Simulation summary

(11-20) BeCdZnSe3 surface (P3m1), film thickness 5.9 Å | HSE06@PBE | calculated E_g 2.91 eV
(100) FeB-type TiSi surface (Pnma), film thickness 12.9 Å | optB86b-vdW | electron work function 3.16 eV
B1 CdSe | DFT-PBE | polycrystalline longitudinal sound velocity 3.808 km/s | transverse sound velocity v_t of the polycrystalline aggregate 2.014 km/s | elastic-constant Debye temperature T_D 233.4 K [expt.: CdSe (P63mc): longitudinal speed of sound 3.63 km/s, transverse speed of sound 1.622 km/s (polycrystal, 295 K, ultrasonic pulse-echo), Debye temperature 182 K]
HfZrN2 (C2/m) | SevenNet-l3i5 (machine-learned potential) | shear modulus (VRH average) 131.8 GPa | Young's modulus (Voigt–Reuss–Hill average) 339.7 GPa | Poisson's ratio (Hill) 0.289 | polycrystalline longitudinal sound velocity 6.557 km/s | transverse sound velocity v_t of the polycrystalline aggregate 3.574 km/s | elastic-constant Debye temperature T_D 518.7 K
GaAl4P3As2 (Imm2) | PET-MAD-S 1.6 (machine-learned potential) (remark: without LO-TO splitting) | highest optical phonon frequency at Γ 441 cm⁻¹
(11-20) FePt surface (R-3m), film thickness 5.4 Å | DFT-PBE | electron work function 4.52 eV
NiCuAg (Cmcm) | MACE-MPA-0 (machine-learned potential) | bulk elastic modulus 119 GPa
CuGaTe2 (R3m), P substituting for Te (next to 1 Cu and 3 Ga), 25% P | DFT-r2SCAN | electronic density of states near the Fermi level (within about 0.4 eV) 0.257 states/eV per atom
YSc2Ga2N5 (R-3m), Cd_Ga defect, 1-in-6 replacement | PET-OMat-S (machine-learned potential) | substitutional energy 2.07 eV
MgZn4SSe4 (R3m), Bi_Zn defect (site 2 of 4), 1-in-12 replacement | DFT-PBEsol | total spin magnetic moment of the cell 0.999 Bohr magnetons | largest on-site spin moment 0.208 Bohr magnetons
(100) NaFeAs surface (P4/nmm), film thickness 7.9 Å | DFT-PBE (remark: doubtful) | calculated E_g 0.00 eV
SrSi2 (R-3m), V_Si (q = 0) defect, supercell size: 36 atoms | DFT-PBEsol | mean radial displacement of the defect's first coordination shell (positive outward) 0.150 Å | maximum host-atom displacement Δr_max 0.170 Å
Sn4SSe2Te (Pm), sheet, 1 monolayer | rev-vdW-DF2 | average nearest-neighbour interatomic distance 2.750 Å | thickness between the outermost atoms 8.833 Å | cell parameter a 4.233 Å | lattice parameter b 4.543 Å
CoCuInSb (Pmn21) | DFT-PBE | formation energy per atom 0.02 eV/atom
Fe3Co2Ni (P4/mmm), V_Ni (q = 0) defect, 24-atom cell, μ_i = μ_i(pure element) | DFT-PBEsol | formation enthalpy 1.36 eV
MgCl2 (Pmma), sheet, 2-layer-thick film | TPSS | ionization energy 7.65 eV
(100) AlGa2P3 surface (Cmc21), film thickness 17.5 Å | DFT-PBE | conduction band minimum below the vacuum level 3.83 eV
ZnAg3 (P63/mmc), neutral C interstitial, 24-atom cell, Zn-rich | MACE-MPA-0 (machine-learned potential) | formation enthalpy 3.59 eV
K2PdC2 (P-3m1) | PBE0@PBE | calculated largest energy gap near the Fermi level 3.135 eV | calculated E_LUMO − E_HOMO 3.135 eV [expt.: optical gap 2.55 eV (at the absorption edge's inflection point, at an unstated temperature, by diffuse reflectance, on a powder)]
PbSnCl4 (R-3m) | PBEsol0 | calculated E_g 4.51 eV
TaNbW2S8 (P1) | revPBE (remark: doubtful) | electronic density of states near the Fermi level (within about 0.4 eV) 0.407 states/eV per atom
PbSnO2 (P4mm), sheet, 1 monolayer | HSE06@PBE | calculated E_g 3.47 eV
(11-20) ilmenite MgSnO3 surface, film thickness 10.7 Å | revPBE+D3(BJ) | ionization energy 6.39 eV
(0001) hexagonal Na3Bi surface (P63/mmc), film thickness 4.8 Å | PET-OMAD-S (machine-learned potential) | γ_surf 0.26 J m-2